Simulation summary

Formula & Symmetry & Functional & Volume per atom [Å3/atom] & observed \\
\hline
Mn$_{3}$Fe$_{4}$Co$_{8}$Zn & Pm$\bar{3}$m & DFT (r2SCAN) & 11.5 & - \\
SnGe & F-43m & DFT (r2SCAN) & 28.8 & - \\
Ba3Nb4O12 & Im-3m & r²SCAN+rVV10 & 13.9 & - \\
RaBa2PbTe4 & Cmmm & DFT (r2SCAN) & 42.6 & - \\
Ac$_{4}$As$_{3}$ & Pm$\bar{3}$m & r²SCAN+rVV10 & 36.3 & - \\
Bi$_{2}$O$_{3}$ & Pa$\bar{3}$ & DFT (r2SCAN) & 18.2 & Bi2O3 (P-421c): volume = 16.91 Å³/atom (diffraction) \\
CdGa$_{4}$ON$_{4}$ & P3m1 & DFT (r2SCAN) & 12.1 & - \\
CdGa$_{2}$GeSb$_{4}$ & I$\bar{4}$ & r²SCAN+rVV10 & 29.8 & - \\
ErOCl & R-3m & r²SCAN+rVV10 & 18.5 & - \\
LiGaTiSiO6 & Cm & DFT-PBEsol & 9.3 & - \\
Cs$_{4}$Cu$_{6}$O$_{5}$ & P$\bar{6}$2c & r²SCAN+U & 21.5 & - \\
Sr$_{8}$MnGe & P6$_{3}$/mmc & DFT (r2SCAN) & 48.6 & - \\
RbYHf2O6 & C2/m & r²SCAN0 & 16.1 & - \\
Tm$_{3}$O$_{4}$F & R$\bar{3}$m & DFT-PBEsol & 12.4 & - \\
Cs2Rb4O & I41/acd & DFT-PBEsol & 63.8 & - \\
BeGeB$_{2}$P$_{4}$ & I$\bar{4}$ & DFT (r2SCAN) & 14.3 & - \\
ZnAl3ZrN5 & P63mc & DFT (r2SCAN) & 11.2 & - \\
CdIn2GeN4 & I-4 & r²SCAN+rVV10 & 14.2 & - \\
Cu$_{3}$HfTa$_{3}$O$_{11}$ & R$\bar{3}$c & r²SCAN+U & 11.9 & - \\
Y$_{6}$BeI$_{12}$ & R$\bar{3}$ & DFT-PBEsol & 36.8 & - \\
Fe$_{3}$O$_{4}$ & P4$_{1}$ & r²SCAN+U & 10.7 & Fe3O4 (Fd-3m): volume = 10.58 Å³/atom (diffraction) \\
Ti3NbB3O13 & R3 & DFT (r2SCAN) & 9.9 & - \\
NiGe & P6/mmm & DFT (r2SCAN) & 13.9 & NiGe (Pnma): volume = 13.40 Å³/atom (diffraction) \\
BiCoRh$_{2}$O$_{5}$ & Cmcm & r²SCAN+U & 11.5 & - \\
InSb$_{3}$O$_{6}$ & Ia$\bar{3}$ & r²SCAN+rVV10 & 16.7 & - \\
Bi$_{4}$Pt$_{4}$O$_{13}$ & F$\bar{4}$3m & DFT (r2SCAN) & 13.1 & - \\
La$_{2}$Te$_{3}$ & Pnma & r²SCAN+rVV10 & 34.2 & - \\
NiPd$_{2}$ZnAl$_{2}$ & Pmc2$_{1}$ & DFT (r2SCAN) & 13.3 & - \\
NaZn$_{13}$ & Fm$\bar{3}$c & DFT (r2SCAN) & 15.7 & volume = 16.55 Å³/atom (diffraction) \\
β-cristobalite-type GeO$_{2}$ & I$\bar{4}$2d & hybrid DFT (HSE06) & 16.5 & GeO2 (P42/mnm): volume = 9.22 Å³/atom (diffraction) \\
NdGeTaO$_{6}$ & P312 & r²SCANh & 12.8 & - \\
Mg$_{6}$Cd$_{2}$SeS$_{7}$ & P3m1 & DFT (r2SCAN) & 23.8 & - \\